Li3VO4 [Pmn21], +1.5% biaxial strain in the (001) plane by DFT-PBEsol => mean atomic volume 10.7 Å^3/atom [measured: unstrained Li3VO4 (Pmn21): volume 10.65 Å³/atom (diffraction)]
MgSn5O6 [Cm], +2.4% uniaxial strain along [010], other dimensions held by RPBE => computed minimum direct band gap 1.790 eV
Pb4AlGa3Si4H4 [P3m1] by DFT-PBE (remark: doubtful: it includes the strain energy of another functional's geometry) => E_f 0.27 eV per atom
Ti5NbN6 [#12], under biaxial strain of -3% in the (001) plane by CHGNet 0.3.0 (machine-learned potential) => mean atomic volume 9.6 Å^3/atom
TaSiC2 [#156], under biaxial strain of +3% in the (0001) plane by PET-OMat-S (machine-learned potential) => strain-induced change in total energy 24.69 meV/atom, ⟨σ_∥⟩ (tension positive) 9.927 GPa
Al4PAs2Sb [Amm2] by SevenNet-l3i5+D3(BJ) (machine-learned potential) => bulk modulus B_0 64 GPa
lanthanum ditelluride [#59] by DFT (LDA) (remark: doubtful: it includes the strain energy of another functional's geometry) => E − E(P4/nmm) -0.070 meV/atom
MoTiTe4 [P4/mmm], +0.75% biaxial strain in the (001) plane by hybrid DFT (HSE06) => computed electronic band gap 0.00 eV
2H-tin(IV) sulfide by MACE-MPA-0+D3(BJ) (machine-learned potential) => mean atomic volume 22.2 Å^3/atom
Ti8CN3 [C222] by DFT (r2SCAN) => mean atomic volume 12.8 Å^3/atom
platinum ditelluride, 2D sheet, ε = +2.25% along the shortest lattice translation, zero transverse strain by DFT (r2SCAN) => EA 4.09 eV
ordered Ge1.5Sn1.5N4 [#9] by SevenNet-0 (machine-learned potential) => Debye temperature derived from elastic moduli 420.9 K